| Compound | Space group | System | measured | Theory | Remark | Result |
|---|---|---|---|---|---|---|
| In2SnBr2I2 | C2/m | (001) surface, 15.0 Å film | - | DFT-r2SCAN | - | E_vac − E_VBM 4.92 eV |
| RuPd7Pt | Imm2 | - | - | DFT-PBEsol | doubtful: the cells may be in different spin or electronic states, so their differences needn't come from the stated change | V/N 14.5 Å³/atom |
| InGaAsSb | P3m1 | Ti substituting for Ga, 1 in 9 | - | r²SCANh | - | computed largest eigenvalue gap in the neighborhood of the Fermi level 0.601 eV; total spin moment m_s of the cell 1 μB; largest single-site spin moment (m_max) 0.044 μB |
| NbMoSi(10-10) surface | P-62m | 11.9 Å thick layer | - | DFT-HSE06 | - | DOS within ~0.2 eV of E_F 0.400 states/eV per atom |
| elemental rhodium (Rh) | - | (0001) slab, thickness ≈ 13 Å, Ni substituted for the outermost Rh | - | DFT-r2SCAN | doubtful | vacuum work function 4.49 eV |
| LaRhSi | P213 | (001) surface, 9.5 Å film | - | DFT-HSE06 | - | vacuum work function 3.13 eV |
| Ga5BAs6 | P1 | S atom occupying an As lattice site (site 5 of 6), 1 in every 24 substituted | - | PET-OMat-S (machine-learned potential) | - | energy of substitution -0.30 eV |
| tellurium(VI) oxide (TeO3) | - | Cl atom occupying an O lattice site in a sheet, 1 in every 24 substituted | - | DFT-HSE06 | doubtful: the moment doesn't fit the electron count, so bands are partly filled on this k-mesh | computed largest eigenvalue gap in the neighborhood of the Fermi level 3.478 eV; computed ε(lowest unoccupied) − ε(highest occupied) 0.000 eV; total spin moment m_s of the cell 0.501 μB; largest single-site spin moment (m_max) 0.070 μB |
| Pt2Ag(10-10) surface | P-3m1 | 11.9 Å thick layer | - | DFT-r2SCAN | - | vacuum work function 5.13 eV |
| FeNi2 | Cmcm | - | - | DFT-PBEsol | - | DOS within ~0.2 eV of E_F 0.823 states/eV per atom; spin polarization around the Fermi energy -63.06 %; VRH shear modulus G 102.5 GPa; Hill-averaged Young's modulus 265.8 GPa; largest single-site spin moment (m_max) 2.676 μB; polycrystalline Poisson's ratio ν (Hill average) 0.296 |
| Cd2GeSe4(101) surface | I-42m | 21.0 Å thick layer | - | SCAN+rVV10 | doubtful: it includes the strain energy of another functional's geometry | surface energy 0.34 J/m2 |
| Ba3SiO(001) surface | Pnma | 14.8 Å thick layer | bulk Ba3SiO (orthorhombic inverse perovskite, Pnma): band gap = 0.62 eV (ceramic, 300 K, diffuse reflectance) | SG4 | - | computed energy gap 0.28 eV |
| MnRh3Ga2 | P-3m1 | neutral Ga monovacancy, 36-atom supercell | - | DFT-PBEsol | - | DOS within ~0.4 eV of E_F 0.499 states/eV per atom; spin polarization around the Fermi energy 44.08 %; total spin moment m_s of the cell 24.94 μB; largest single-site spin moment (m_max) 3.549 μB |
| zirconium(IV) telluride (ZrTe2) | R-3m | - | - | r²SCAN+D3(BJ) | - | computed energy gap 0.00 eV |
| BaSr2Pd(001) surface | Cmcm | 5.2 Å thick layer | - | DFT-HSE06 | doubtful: it includes the strain energy of another functional's geometry | surface energy 0.36 J/m2 |
| Co2Ni3 | I4/mmm | (001) surface, 17.5 Å film | - | DFT-PBEsol | - | DOS within ~0.2 eV of E_F 1.120 states/eV per atom; spin polarization around the Fermi energy -71.88 %; largest single-site spin moment (m_max) 1.705 μB |
| SrNiSi2 | R3m | neutral Si interstitial, 32-atom cell | - | PBEsol+DMFT | - | largest long-lived d-shell local moment in the paramagnetic state 0.028 μB; largest instantaneous d-shell magnetic moment 0.949 μB |
| Mo3NiB3 | Cmcm | Ta atom occupying a Mo lattice site (15-fold site), 1 in every 18 substituted | - | vdW-DF2 | - | DOS within ~0.4 eV of E_F 0.385 states/eV per atom |
| Cu2InSe2S(010) surface | Cc | 5.9 Å thick layer | - | DFT-r2SCAN | - | mean nearest-neighbour distance 2.306 Å; geometric slab thickness excluding atomic radii 4.371 Å; shortest interatomic distance d_min 2.222 Å |
| Cd2SSe | R3m | neutral Se-on-S antisite (site 4 of 4), 48-atom supercell | - | DFT-HSE06 | - | computed largest eigenvalue gap in the neighborhood of the Fermi level 1.603 eV; computed ε(lowest unoccupied) − ε(highest occupied) 1.603 eV |
| Ta3TiRh4Cu16 | P-43m | - | - | DFT-PBEsol | - | V/N 12.4 Å³/atom |
| dimagnesium silicate (Mg2SiO4) | Fd-3m | Lu atom occupying a Mg lattice site, 1 in every 8 substituted | - | DFT-r2SCAN | - | total spin moment m_s of the cell 1 μB |
| W2STe3 | P-3m1 | Nb atom occupying a W lattice site (next to 6 Te), 8.33% Nb substitution | - | DFT-r2SCAN | doubtful | total spin moment m_s of the cell 0.183 μB; largest single-site spin moment (m_max) 0.039 μB |
| MgIn2Po4(101) surface | I-42m | 11.4 Å thick layer | - | r²SCAN+D3(BJ)-ATM | - | E_vac − E_VBM 5.12 eV |